- rhombohedral indium aluminum oxide InAlO3 in R3c, no. 161, -0.5% biaxial strain in the (11-20) plane: BLYP+D3 directionally averaged hole effective mass (harmonic mean) 2.885 m₀
- rhombohedral Cs2CdSe2O6 in R-3m, no. 166: LDA static relative permittivity 8
- orthorhombic SiO2 in Pna2_1, no. 33, +1.5% biaxial strain in the (001) plane: non-SCC DFTB (tight binding) energy relative to the unstrained structure 1.092 meV atom⁻¹, average of the two in-plane principal stresses (tension taken as positive) 0.836 GPa
- orthorhombic thallium tantalum oxide TlTaO4 in Cmc2_1, no. 36: PBE a-axis lattice constant 3.758 Å, unit-cell parameter b 16.42 Å, c lattice constant 5.587 Å, crystallographic density D_x 8.655 g/cc, ⟨d_NN⟩ 2.045 Å
- monoclinic bismuth vanadium nitride Bi3V3N8 in Pm, no. 6, -1.6% uniaxial strain along [100]: r2SCAN+D3(BJ) theoretical E_g 0.5 eV
- orthorhombic Ga2AlPAs2 in Imm2, no. 44, -0.5% biaxial strain in the (001) plane: mBJ CBM effective mass 0.13 m₀
- rhombohedral gallium phosphide GaP in R-3m, no. 166, +1.5% biaxial strain in the (0001) plane: MACE-MPA-0 (machine-learned potential) V/N 21 Å^3/atom [measured: unstrained GaP (F-43m): volume = 20.24 Å³/atom (diffraction)]
- orthorhombic GeSbSe in Pnna, no. 52, -1.5% biaxial strain in the (001) plane: PBE+D3(BJ) V/N 28 Å^3/atom
- rhombohedral tin zirconium nitride SnZr5N8 in R-3m, no. 166: PBE directionally averaged hole effective mass (harmonic mean) 0.620 m₀
- MgCdZn2S4 in P3m1, +1.5% biaxial strain in the (0001) plane, other dimensions held: PBEsol directionally averaged hole effective mass (harmonic mean) 0.498 m₀, energy relative to the unstrained structure 4.317 meV atom⁻¹, average of the two in-plane principal stresses (tension taken as positive) 2.105 GPa
- tetragonal HfGeSi2O8 in I-4m2, no. 119, -1% biaxial strain in the (110) plane: PBEsol lattice strain perpendicular to the (110) planes 1.151 %
- rhombohedral ordered Ga0.6Al0.4N in R3m, no. 160, +1.5% biaxial strain in the (0001) plane, other dimensions held: r²SCAN directionally averaged hole effective mass (harmonic mean) 0.564 m₀, energy relative to the unstrained structure 7.581 meV atom⁻¹, average of the two in-plane principal stresses (tension taken as positive) 7.349 GPa